Crystal; Symmetry; Functional; Result; observed
(NO2)AgF4; P-1, No. 2; r2SCAN+rVV10; formation energy from the elements -0.9 eV per atom; -
wurtzite LiF; P6_3mc, No. 186; HSE06; calculated band gap E_g 10.0 eV; LiF (rock salt, Fm-3m): band gap 13.7 eV (mostly low-temperature values)
Ca3Co(CN)3; R-3c, No. 167; r2SCAN; formation energy from the elements -0.6 eV per atom; -
CuBeF4; Pnma, No. 62; r2SCAN+rVV10; "ρ_calc 3.77 g/cc; energy relative to competing phases 42 meV/atom; cohesive energy 4.57 eV per atom"; -
YSeF; Cmcm, No. 63; r2SCAN+D4; net magnetization 0.0 μ_B/atom; -
LiSrCuI4; Pnma, No. 62; r2SCAN+rVV10; bulk modulus 23 GPa; -
LiSrPt; Pnma; r2SCAN; "ρ_calc 7.12 g/cc; energy relative to competing phases 18 meV/atom; cohesive energy 3.66 eV per atom; DOS at the Fermi level 0.38 per eV per atom"; -
AgTe3I; Pmna, No. 53; r2SCAN+rVV10; formation energy from the elements -0.1 eV per atom; -
Y2Zr3O9; P1, No. 1; r2SCAN; cohesive energy 7.43 eV per atom; -
Ca2Ga2As2S; P-3m1, No. 164; r2SCAN; formation energy from the elements -1.3 eV per atom; -
GaAsO4; I-4, No. 82; PBEsol; atomic volume 16 Å³/atom; GaAsO4 (P3121): volume 13.63 Å³/atom (293 K, diffraction)
LaNiAsH2; P-6m2, No. 187; r2SCAN; net magnetization 0.0 μ_B/atom; -